Calculated properties

Crystal & Space group & Method & Result & observed \\
\hline
trigonal Li3AgAu2Ga6O12 & #162 & r²SCAN & net magnetization 0.00 μB/atom & - \\
hollandite TiO2 & #87 & r2SCAN+U & modulus of rigidity (G) 42 GPa; E-modulus 113 GPa & TiO2 (P42/mnm): shear modulus = 111.6 GPa (Hill average of measured elastic constants); TiO2 (tetragonal): Young's modulus = 283 GPa \\